Simulation summary

As measured, SrZn2Sb2 (P-3m1) has a band gap of 0.27 eV (polycrystal, thermal gap from the Seebeck maximum). According to hybrid DFT (HSE06), SrZn2Sb2 (Amm2, #38) has a calculated bandgap energy of 0.00 eV.
According to hybrid DFT (HSE06), BaCaCuS3 (C2/m, #12) has a calculated bandgap energy of 0.33 eV.
According to hybrid DFT (HSE06), NaLaP2O7 (Pnma) has a calculated bandgap energy of 7.14 eV.
According to hybrid DFT (HSE06), CsAgMnTe3 (P21/m, #11) has a calculated bandgap energy of 0.00 eV.
At the DFT (r2SCAN) level, NaSi2O4(OH)·H2O (Fdd2) shows a calculated bandgap energy of 5.82 eV.
At the DFT (r2SCAN) level, Ba2AgAu3Sn4 (P-4m2, #115) shows a calculated bandgap energy of 0.00 eV.
According to hybrid DFT (HSE06), Hg2PaBr4 (C2/m, #12) has a calculated bandgap energy of 1.38 eV.
According to hybrid DFT (HSE06), CaPtH3 (C2/c, #15) has a calculated bandgap energy of 2.13 eV.